Calculated properties

| Formula | Symmetry | Case | observed | Method | Remark | ω_max(Γ) [cm-1] |
|---|---|---|---|---|---|---|
| NiB2 | P63/mmc | - | - | PET-MAD-S 1.6 (machine-learned potential) | without LO-TO splitting | 681 |
| RhNiZn2 | P4/mmm | - | - | DFT (r2SCAN) | without LO-TO splitting | 276 |
| ZrZn6 | Fm-3m | - | - | MACE-MPA-0 (machine-learned potential) | without LO-TO splitting | 203 |
| Rb2InSbTe4 | P2/m | - | - | DFT (PBEsol) | without LO-TO splitting | 158 |
| CuAl2-type AgIn2 | - | - | - | DFT (LDA) | without LO-TO splitting | 195 |
| CrNi2Ag | P4/mmm | pressure: 10 GPa | - | MACE-MPA-0 (machine-learned potential) | without LO-TO splitting | 285 |
| Bi4Te4I3Cl | Cm | - | - | r2SCAN+D3(BJ) | without LO-TO splitting | 169 |
| Cd4Se3Te | R-3m | - | - | DFT (r2SCAN) | without LO-TO splitting | 164 |
| moissanite-6H (silicon carbide) | - | (0001)-plane biaxial strain: +0.8% | unstrained SiC (3-layer polytype, F-43m): highest zone-centre phonon = 795 cm⁻¹ (Raman) | DFT (PBEsol) | without LO-TO splitting | 923 |
| Cr3Co4Zn | R-3m | - | - | MACE-MPA-0 (machine-learned potential) | without LO-TO splitting | 230 |
| Sr3Ga3Ge2SbO14 | P321 | (0001)-plane biaxial strain: +3% | - | r2SCAN+D3(BJ) | without LO-TO splitting | 817 |
| LiAg2Ga3O6 | C2/m | - | - | DFT (PBEsol) | without LO-TO splitting | 672 |
| SbNTe | P21/c | (001)-plane biaxial strain: +3% | - | PET-OMat-S+D3(BJ) (machine-learned potential) | doubtful: it relaxed to a cell whose proportions differ from the given one's by over 8%; without LO-TO splitting | 2411 |
| KBC | P63/mmc | - | - | DFT (LDA) | without LO-TO splitting | 865 |
| Mg2Sc2S2Se3 | P-3m1 | - | - | PET-OMat-S+D3(BJ) (machine-learned potential) | without LO-TO splitting | 474 |
| CuGa3As2Te2 | P-4m2 | (110)-plane biaxial strain: +0.5% | - | PET-OMat-S+D3(BJ) (machine-learned potential) | without LO-TO splitting | 255 |
| SnS2 | Pnnm | - | SnS2 (P-3m1): highest zone-centre phonon = 339 cm⁻¹ (single crystal, room-temperature far-infrared reflectivity) | DFT (r2SCAN) | without LO-TO splitting | 453 |
| TaFePtPd | I-4m2 | +2% biaxial strain in the (001) plane, other dimensions held | - | DFT (r2SCAN) | without LO-TO splitting | 170 |
| ScIn2AlN4 | I-4 | - | - | DFT (PBEsol) | without LO-TO splitting | 651 |
| RuCo2Ga3 | P4/mmm | - | - | PET-OMat-S (machine-learned potential) | without LO-TO splitting | 244 |
| NbPt2 | Immm | - | - | CHGNet 0.3.0 (machine-learned potential) | doubtful: it relaxed to a cell whose proportions differ from the given one's by over 8%; without LO-TO splitting | 120 |
| In6P3AsSb2 | P3m1 | -0.5% uniaxial deformation along [1-100] | - | DFT (r2SCAN) | without LO-TO splitting | 318 |
| HgInPTe | R3m | on the lattice of HgInPSe | - | DFT (r2SCAN) | without LO-TO splitting | 323 |
| Ti4ZnInO2 | P-6m2 | (10-10)-plane biaxial strain: +2.4% | - | hybrid DFT (HSE06) | without LO-TO splitting | 485 |